{"formula": "CoFe7N2", "sg": "P4/mmm", "xc": "r2SCAN meta-GGA", "remark": "doubtful: it includes the strain energy of another functional's geometry", "energy of formation [eV per atom]": -0.05}
{"formula": "AlGa3N2As2", "sg": "P3m1, #156", "case": "at 7.5 GPa", "xc": "DFT (PBE)", "lattice constant a [Å]": 3.524, "lattice constant c [Å]": 11.91, "density [g/cm³]": 5.367, "mean distance to the nearest neighbour [Å]": 2.057, "shortest distance from N to its first shell of neighbours [Å]": 1.868, "longest distance from N to its first shell of neighbours [Å]": 2.096}
{"formula": "bcc Ti", "measured": "volume = 17.68 Å³/atom (298 K, diffraction)", "xc": "r2SCAN meta-GGA", "volume [Å³ per atom]": 17.2}
{"formula": "Sn3Si", "sg": "P3m1", "xc": "SCAN", "density of states within about 0.2 eV of the Fermi level [states/eV per atom]": 0.071}
{"formula": "CaW6O18", "sg": "P6/mmm", "xc": "DFT (PBEsol)", "density of states within about 0.4 eV of the Fermi level [states/eV per atom]": 0.178}
{"formula": "cubic BN", "case": "at 1.5 GPa", "measured": "BN (hexagonal (layered), P63/mmc): smallest direct gap = 6.42 eV (film, 300 K, photocurrent excitation spectroscopy)", "xc": "GW (G₀W₀@PBE)", "calculated smallest direct gap [eV]": 11.07}
{"formula": "body-centered cubic Li", "measured": "shear modulus = 4 GPa (298 K, Hill average of elastic constants measured by nanoindentation), Young's modulus = 11.7 GPa (bcc), C11 = 13.5 GPa (cubic, single crystal, 298 K, adiabatic), C12 = 11.4 GPa (single crystal, 298 K, adiabatic)", "xc": "DFT (PBEsol)", "density of states within about 0.2 eV of the Fermi level [states/eV per atom]": 0.480, "mean Fermi velocity [10⁵ m/s]": 8.384, "shear modulus (Hill average) [GPa]": 4.32, "Young's modulus (Hill average) [GPa]": 11.72, "elastic constant C11 [GPa]": 14.68, "elastic constant C12 [GPa]": 13.17}
{"formula": "BaZrIr6Si4", "sg": "P6/mmm", "xc": "DFT (PBE)", "density of states within about 0.4 eV of the Fermi level [states/eV per atom]": 0.378}
{"formula": "LaCl", "sg": "R-3m, #166", "xc": "r2SCAN+D3(BJ)", "density of states within about 0.2 eV of the Fermi level [states/eV per atom]": 1.616, "mean Fermi velocity [10⁵ m/s]": 0.973}
{"formula": "InLaSr2", "sg": "Fm-3m, #225", "xc": "DFT (PBEsol)", "energy of formation [eV per atom]": -0.04}
{"formula": "AlGaInP3", "sg": "Imm2, #44", "xc": "DFT-LDA", "hole mass (harmonic mean over directions) [m_e]": 0.206}
{"formula": "NiIrTi2Si2", "sg": "P2_1/m, #11", "case": "+1.5% [001] uniaxial strain", "xc": "DFT (PBE)", "calculated band gap [eV]": 0.00}
{"formula": "Zn3CdMg2O6", "sg": "Pmmm, #47", "case": "-0.8% biaxial strain parallel to (001)", "xc": "DFT (PBEsol)", "volume [Å³ per atom]": 10.2}
{"formula": "MgSnO2", "sg": "P4mm, #99", "case": "at 6 GPa", "xc": "PBE0@PBE", "calculated band gap [eV]": 2.23}
{"formula": "ZrHfCl8", "sg": "P2, #3", "xc": "DFT-LDA", "remark": "doubtful: it includes the strain energy of another functional's geometry", "energy of formation [eV per atom]": -2.02}
{"formula": "Hf2Co3Pt3B2", "sg": "P4mm", "xc": "MACE-MPA-0 (machine-learned potential)", "remark": "without LO-TO splitting", "top optical phonon [cm⁻¹]": 627}
{"formula": "TiSiO4", "sg": "Cmmm, #65", "case": "at 5 GPa", "xc": "MACE-MPA-0 (machine-learned potential)", "shear modulus (Hill average) [GPa]": 158.5, "Young's modulus (Hill average) [GPa]": 398.7}
{"formula": "K2PtSeS", "sg": "Pmmm", "case": "-0.8% biaxial strain in the (001) plane", "xc": "PET-OMat-S (machine-learned potential)", "lowest optical phonon at the zone centre (negative if imaginary) [cm⁻¹]": 32.18}
{"formula": "Ga2AlP3", "sg": "Imm2, #44", "case": "at 8 GPa", "xc": "DFT (PBEsol)", "calculated smallest direct gap [eV]": 1.734}
{"formula": "Pd4GeSi", "sg": "C2/m, #12", "xc": "optB86b-vdW", "volume [Å³ per atom]": 15.9}
{"formula": "AlSc", "sg": "Fd-3m, #227", "xc": "DFT (PBE)", "density of states within about 0.2 eV of the Fermi level [states/eV per atom]": 1.245, "mean Fermi velocity [10⁵ m/s]": 2.908}
{"formula": "TaWNbSi6", "sg": "Fmm2, #42", "xc": "rev-vdW-DF2", "volume [Å³ per atom]": 14.4}
{"formula": "ZnMgO2", "sg": "Cm, #8", "case": "P3m1 site ordering", "xc": "DFT (PBE)", "volume [Å³ per atom]": 12.3}
{"formula": "MgZnSeTe", "sg": "Pmm2", "xc": "WC", "hole mass (harmonic mean over directions) [m_e]": 0.314}